Zn2In2S5 (R3m): calculated and measured properties

Volume
- calculated, PBE0: 22.23 Å³/atom
- calculated, revPBE: 23.69 Å³/atom
- calculated, SCAN: 21.96 Å³/atom
- calculated, LAK: 22.97 Å³/atom
- calculated, HSEsol: 21.5 Å³/atom
- calculated, PBE: 22.84 Å³/atom
- calculated, BLYP: 24.54 Å³/atom
- calculated, HSE06: 22.28 Å³/atom
- calculated, AM05: 21.85 Å³/atom
- calculated, LDA: 20.89 Å³/atom
- calculated, rev-vdW-DF2: 22.22 Å³/atom
- calculated, PBEsol: 21.59 Å³/atom
- calculated, r2SCAN: 22.13 Å³/atom
- calculated, rVV10: 22.88 Å³/atom
- lab: 22.00 Å³/atom (diffraction)

Lattice constant c
- calculated, HSE06+D3: 44.84 Å
- calculated, HSE06: 45.74 Å
- calculated, rVV10: 46.23 Å
- calculated, r2SCAN: 45.77 Å
- calculated, PBEsol: 45.29 Å
- calculated, PBE: 46.35 Å
- calculated, r²SCAN+D3: 45.43 Å
- calculated, r²SCAN0: 45.56 Å
- calculated, SCAN: 45.68 Å
- calculated, revTPSS: 45.76 Å
- calculated, PBE0: 45.73 Å
- calculated, vdW-DF-cx: 45.52 Å
- calculated, LDA: 44.8 Å
- calculated, rev-vdW-DF2: 45.82 Å
- lab: 46.27 Å (hexagonal, polytype III_a)

Lattice constant a
- calculated, optB86b-vdW: 3.882 Å
- calculated, revPBE+D3: 3.852 Å
- calculated, r²SCANh: 3.88 Å
- calculated, HSE06: 3.897 Å
- calculated, r²SCAN0: 3.876 Å
- calculated, LDA: 3.814 Å
- calculated, SCAN: 3.871 Å
- calculated, PBE0: 3.893 Å
- calculated, PBE: 3.919 Å
- calculated, LAK: 3.938 Å
- calculated, PBEsol: 3.855 Å
- calculated, vdW-DF-cx: 3.862 Å
- calculated, r2SCAN: 3.882 Å
- calculated, r²SCAN+D4: 3.868 Å
- lab: 3.85 Å (IIIa, 300 K)